Simulation summary

[GGA-PBEsol] hexagonal C2SSeY4 in #187: heat of formation = -1.28 eV atom⁻¹
[r2SCAN meta-GGA] Na3InP2 in Ibam, -3% biaxial strain in the (001) plane: lattice constant a = 6.486 Å, lattice parameter b = 13.35 Å, c-axis lattice parameter = 6.609 Å, density = 2.852 g/cm^3, average nearest-neighbor distance = 2.709 Å, minimum first-shell coordination distance d_min of Na = 2.781 Å
[HSE06 hybrid DFT] monoclinic Au2CuFrSe2 in #12, -2% uniaxial strain along [010]: calculated band gap E_g = 2.16 eV
[r2SCAN meta-GGA] triclinic As2Ba3N8O6P4 in #2, +1.2% uniaxial strain along [001]: d_max from Ba to its first coordination shell = 3.217 Å, average Poisson strain = -0.298 %
[MS2] rhombohedral ordered Mg0.5Cd0.5O in #166, -1% biaxial strain in the (0001) plane: elastic strain energy = 2.086 meV per atom, mean biaxial stress (tension positive) = -2.861 GPa
[r2SCAN meta-GGA] tetragonal ordered Mg0.5Hg0.5Se in #122: lowest zone-centre optic mode frequency (negative when imaginary) = 27.99 cm⁻¹
[PBEsol+D3(BJ)] rhombohedral Al7As3P2Sb2 in #160, +3% biaxial strain in the (10-10) plane, other dimensions held: calculated band gap E_g = 0.16 eV
[WC] hexagonal Ag3Cd2Sr in #191: mean density of states in a window of roughly ±0.2 eV centred on E_F = 0.318 states/eV per atom
[DFT-LDA] tetragonal Ba3S6Y2 in #139 (remark: without LO-TO splitting): highest-frequency Γ mode without LO–TO splitting = 380 cm⁻¹
[optB88-vdW] BaZrIr in P4/nmm: mean density of states in a window of roughly ±0.2 eV centred on E_F = 1.002 states/eV per atom
[MS-B86bl] monoclinic ordered GaTe0.75Se0.25 in #6: harmonic mean of the directional hole effective masses = 0.156 m_0
[r2SCAN meta-GGA] rhombohedral Cd2In2O5 in #160: effective mass of electrons = 0.14 m_0
[HSE06 hybrid DFT] tetragonal AlAsGa4P4 in #119: lowest zone-centre optic mode frequency (negative when imaginary) = 74.65 cm⁻¹
[HSE06 hybrid DFT] monoclinic BiO3Sc in #9: calculated smallest direct gap = 3.925 eV
[HSE06 hybrid DFT] KAg3ZrSe4 in P-43m, +1.6% uniaxial strain along [110]: calculated smallest direct gap = 2.804 eV, elastic strain energy = 0.276 meV per atom, σ_uniaxial (tensile > 0) = 0.179 GPa
[DD-RSH-CAM] cubic perovskite CsMgCl3 in Pm-3m, at 1 GPa: calculated band gap E_g = 7.39 eV [lab value: CsMgCl3 (P63/mmc) at ambient pressure: band gap = 8.5 eV]